DFT results

When monteponite (CdO) (ε_biax = +0.8% in the (001) plane) is calculated with DFT-LDA, the near-Fermi-level density of states (DOS, window half-width ≈ 0.2 eV) is 0.230 states/eV per atom, the average band velocity magnitude at E_F is 2.258 10⁵ m/s, the total energy per atom referenced to zero strain is 1.280 meV per atom and the average in-plane normal stress (+ tensile, − compressive) is 2.029 GPa. When SnPt4S4Se6 (P3m1) is calculated with HSE06+D3(BJ), the theoretical energy band gap is 0.2 eV. We ran optB88-vdW on HfZrSe2Te2 (C2/m) and found that its theoretical energy band gap is 0.0 eV. We ran HSEsol on Ce2Ru2Al2C (cerium ruthenium aluminum carbide) (C2/m) (-1.5% axial strain along [100] at fixed cross-section) and found that its theoretical energy band gap is 0.0 eV. We ran rVV10 on CH3F2NOS (P-1) and found that its atomic volume is 11 Å³/atom. We ran r2SCAN+D3(BJ) on C4H6N4O3Se2 (P-1) (P = 3 GPa) and found that its atomic volume is 10 Å³/atom. When Hf2AlSi2 (Immm) is calculated with PET-OMat-S (machine-learned potential), the formation energy per atom is -0.6 eV atom⁻¹. When intermetallic ZrRhPdPt (Pmmm) is calculated with TPSS, the near-Fermi-level density of states (DOS, window half-width ≈ 0.2 eV) is 0.756 states/eV per atom and the average band velocity magnitude at E_F is 3.327 10⁵ m/s. When intermetallic Fe2CoPt3Ni2 (R3m) is calculated with PET-OMat-S (machine-learned potential), the B_0 is 202 GPa. When CoCu2In3 (P-3m1) is calculated with GGA-PBEsol, the B_0 is 117 GPa. When intermetallic Ba2PtCu (R3m) (ε_biax = -0.75% in the (0001) plane) is calculated with r2SCAN meta-GGA, the a-axis lattice constant is 4.463 Å, the cell parameter along the c axis is 25.43 Å, the density ρ is 6.057 g/cc, the average nearest-neighbor distance ⟨d_NN⟩ is 2.928 Å, the minimum distance from Pt to its nearest neighbors is 2.577 Å and the maximum distance from Pt to its first-shell neighbors is 2.577 Å. We ran PET-MAD-S 1.6 (machine-learned potential) on Hf5TaAg2 (P-4m2) (+2.4% uniaxial strain along [001], other dimensions held) and found that its total energy per atom referenced to zero strain is 8.000 meV per atom and its σ (uniaxial, tension positive) is 5.292 GPa. When Sb4SeSTe4 (Pm) is calculated with rev-vdW-DF2, the atomic volume is 31 Å³/atom. We ran GGA-PBEsol on InAlPAs (P3m1) (-1.5% uniaxial strain along [1-100]) and found that its theoretical energy band gap is 0.7 eV. When 8H-SiC is calculated with DD-PBE0, the theoretical energy band gap is 2.7 eV. As measured, SiC (P63mc) has a band gap of 2.8 eV (8-layer polytype, optical). We ran rSCAN on intermetallic CaIrIn2 (Cmcm) and found that its near-Fermi-level density of states (DOS, window half-width ≈ 0.2 eV) is 0.452 states/eV per atom. When BaLaAlO4 (barium lanthanum aluminum oxide) (Imma) is calculated with vdW-DF-C09, the effective mass of electrons is 0.57 m_0. We ran SevenNet-l3i5 (machine-learned potential) on Ti3GaC (titanium gallium carbide) (Pm-3m) and found that its longitudinal wave velocity of the polycrystalline aggregate is 7.079 km/s, its shear sound speed (polycrystalline) is 3.515 km/s and its Θ_D (elastic) is 481.5 K. When BaFeSb2O6 (R3) is calculated with PBEsol+SOC, the highest spin moment of any atom is 3.659 Bohr magnetons and the maximum on-site orbital magnetic moment (absolute value) is 0.027 Bohr magnetons. We ran PBEsol+DMFT on intermetallic TiCo5Pt4 (P4/mmm) (keeping the TiCo5Al4 lattice) and found that its maximum PM-phase persistent d-shell moment is 1.153 Bohr magnetons, its largest instantaneous d-shell magnetic moment is 1.712 Bohr magnetons and its mass enhancement m*/m is 2.332. When YC (P-6m2) is calculated with SevenNet-l3i5 (machine-learned potential), the atomic volume is 15 Å³/atom. We ran MACE-MPA-0 (machine-learned potential) on Ti7Ge4 (titanium germanide) (R-3m) and found that its atomic volume is 16 Å³/atom. We ran SevenNet-l3i5 (machine-learned potential) on CaZnPH (P63mc) and found that its atomic volume is 17 Å³/atom. We ran GGA-PBEsol on Mg2PAs3 (Cmc21) (remark: without LO-TO splitting) and found that its highest-frequency Γ mode without LO–TO splitting is 394 1/cm. When LaWO4 (lanthanum tungsten oxide) (C2/c) is calculated with GGA-PBEsol, the near-Fermi-level density of states (DOS, window half-width ≈ 0.4 eV) is 0.440 states/eV per atom. When TaWS5 (tantalum tungsten sulfide) (C2/c) is calculated with PET-OMat-S (machine-learned potential), the atomic volume is 22 Å³/atom. When In4GaSb5 (indium gallium antimonide) (I-4) is calculated with HSE06 hybrid DFT, the theoretical energy band gap is 0.3 eV. Experiment gives Ga0.2In0.8Sb (alloy, F-43m) a band gap of 0.23 eV (polycrystal, 300 K, electrical and optical). When In5P4Sb (I-4m2) (+1.5% axial strain along [001] at fixed cross-section) is calculated with GGA-PBEsol, the total energy per atom referenced to zero strain is 1.533 meV per atom and the σ (uniaxial, tension positive) is 1.231 GPa. We ran MACE-MPA-0 (machine-learned potential) on Ag2GeS2Te (Cmc21) and found that its formation energy per atom is -0.2 eV atom⁻¹. When Sn2BiNbO6 (tin bismuth niobium oxide) (R3) is calculated with HSE06+BSE, the E_b^exc of the direct-exciton ground state is 0.359 eV, the energy of the lowest optically active exciton is 2.765 eV and the n at 589 nm including e–h interaction is 2.775. When intermetallic Fe5CoNi (R3m) (ε_biax = +3% in the (10-10) plane) is calculated with GGA-PBEsol (remark: doubtful: the cells may be in different spin or electronic states, so their differences needn't come from the stated change), the magnetic moment is 0.9 μB/atom. We ran PBEsol+DMFT on PdCrTe4 (P2/m) and found that its maximum PM-phase persistent d-shell moment is 3.289 Bohr magnetons and its largest instantaneous d-shell magnetic moment is 3.518 Bohr magnetons.